Q: What does r²SCAN give for Cd₇S₃SeTe₃ (R3m, #160)?
A: The density is 6.649 g/cm³, the mean distance to the nearest neighbour is 2.857 Å, the lattice constant a is 4.066 Å, the lattice constant c is 70.40 Å and the mean distance from the Cd site to its 6 nearest neighbours is 2.888 Å.

Task: estimate the BEEF-vdW result for PbSn₃In₄Te₄ (Pm, #6) (remark: doubtful: it includes the strain energy of another functional's geometry).
Answer: formation energy -0.14 eV per atom

Q: What does PBEsol give for Cr7Ir (P4/mmm) (remark: doubtful)?
A: The computed band gap is 0.00 eV.

Q: What does PBEsol give for monoclinic NbAlO₄ (remark: doubtful)?
A: The hole mass (harmonic mean over directions) is 2.841 m_e.

Task: estimate the r²SCAN result for Al₂GaZr (P4/mmm, #123).
Answer: bulk modulus 107 GPa

Q: What does HSE06 give for Al₂Ga₃InAs₂Sb₄ (P1, #1) (under uniaxial strain of +2% in the [010] direction)?
A: The lattice constant a is 7.414 Å, the lattice constant b is 7.569 Å, the lattice constant c is 7.388 Å, the density is 5.000 g/cm³, the mean distance to the nearest neighbour is 2.552 Å and the shortest distance from Ga to its first shell of neighbours is 2.475 Å.

Q: What does HSE06 give for HfMnIrSn (F-43m)?
A: The electron effective mass is 1.75 electron masses.

Q: What does LDA give for MnLaGe (P4/nmm, #129) (under uniaxial strain of -2% in the [001] direction)?
A: The magnetic moment is 0.46 μB per atom.

Q: What does HISS give for Cu₅Pd (P-62m, #189)?
A: The density of states within about 0.2 eV of the Fermi level is 0.233 states/eV per atom.

Task: estimate the LDA result for MnKSb (P4/nmm, #129).
Answer: magnetic moment 0.00 μB per atom

Q: What does BEEF-vdW give for ZnP₂ (R3m, #160) (biaxially strained by -0.5% in the (11-20) plane)?
A: The volume is 16.5 Å³ per atom.
Experimentally, unstrained ZnP2 (P43212) has a volume of 19.82 Å³/atom (diffraction).

Q: What does PBEsol give for Ti₄MgCaO₁₀ (Amm2, #38)?
A: The formation energy is -3.03 eV per atom.

Task: estimate the r²SCAN result for SnNiAu (P-62m, #189) (biaxially strained by -0.8% in the (11-20) plane).
Answer: volume 16.8 Å³ per atom

Q: What does PBEsol give for FeCsSb (P4/nmm, #129)?
A: The density is 4.743 g/cm³, the mean distance to the nearest neighbour is 2.920 Å, the lattice constant a is 4.154 Å, the lattice constant c is 12.60 Å and the mean distance from the Fe site to its 4 nearest neighbours is 2.550 Å.

Task: estimate the HSE06 result for ordered Cd₀.₇₅Hg₀.₂₅Te (Pm-3m, #221).
Answer: computed band gap 0.00 eV
In experiments on Cd0.75Hg0.25Te (alloy, F-43m), the optical gap is 1.15 eV (film, electrodeposited as x = 0.72, annealed at 300 C with Hg loss, optical absorption).

Q: What does PBEsol give for Ni₈Pt₃Fe (P2/m, #10) (biaxially strained by -1.5% in the (100) plane)?
A: The magnetic moment is 0.74 μB per atom.

Q: What does HSE06 give for ordered Cd₂Se₀.₅S₀.₅Po (Ama2, #40)?
A: The formation energy is -0.56 eV per atom.

Task: estimate the r²SCAN result for B5AlP5As (P3m1) (+3% uniaxial strain along [11-20]).
Answer: mean transverse strain -0.374 %

Task: estimate the r2SCAN+D4 result for Bi₃Cd₄Cs (P4/mmm, #123).
Answer: density of states within about 0.2 eV of the Fermi level 0.110 states/eV per atom

Task: estimate the SevenNet-0 (machine-learned potential) result for MgLiRbSe₂ (I-4m2, #119).
Answer: elastic constant C44 4.93 GPa, Poisson's ratio (Hill average) 0.293, longitudinal speed of sound in a polycrystal 3.134 km/s, transverse speed of sound in a polycrystal 1.696 km/s and elastic Debye temperature 187.7 K

Task: estimate the r²SCAN result for CrCu₂SiSe₄ (Pmn2₁, #31) (ε_biax = +3.6% in the (100) plane, all other strains zero).
Answer: magnetic moment 0.50 μB per atom

Q: What does EAM (force field) give for Pt₇Mo (I4/mmm, #139)?
A: The lowest optical phonon at the zone centre (negative if imaginary) is 69.30 cm⁻¹.

Task: estimate the PBEsol result for Zn₂CsI₅ (C2, #5).
Answer: electron effective mass 0.32 electron masses

Task: estimate the PET-MAD-S 1.6+D3(BJ) (machine-learned potential) result for CH₃N₃O₂Se (P-1, #2) (biaxially strained by +0.8% in the (010) plane).
Answer: volume 11.9 Å³ per atom

Task: estimate the r²SCAN result for MoCu3 (P63/mmc).
Answer: density of states within about 0.2 eV of the Fermi level 0.733 states/eV per atom

Task: estimate the r²SCAN result for Ca2RuRhO6 (C2/m).
Answer: mean distance from the Rh site to its 6 nearest neighbours 2.023 Å

Task: estimate the PET-OMat-S (machine-learned potential) result for AlGa₂N₂P (P3m1, #156) (at p = 5 GPa).
Answer: volume 13.6 Å³ per atom

Task: estimate the r²SCAN result for ZnK₄AsP (R3m, #160).
Answer: formation energy -0.56 eV per atom

Q: What does PBEsol give for Rh5Ni (P-3m1)?
A: The lowest optical phonon at the zone centre (negative if imaginary) is 73.57 cm⁻¹.

Task: estimate the HSE06 result for Pb₂CaTe₃ (C2/c, #15).
Answer: computed band gap 1.74 eV

Q: What does LDA give for SnCr₂Nb₆ (Imm2, #44)?
A: The density of states within about 0.2 eV of the Fermi level is 1.046 states/eV per atom.

Q: What does r²SCAN give for VCu₃Se₄ (Pmn2₁, #31)?
A: The volume is 20.8 Å³ per atom.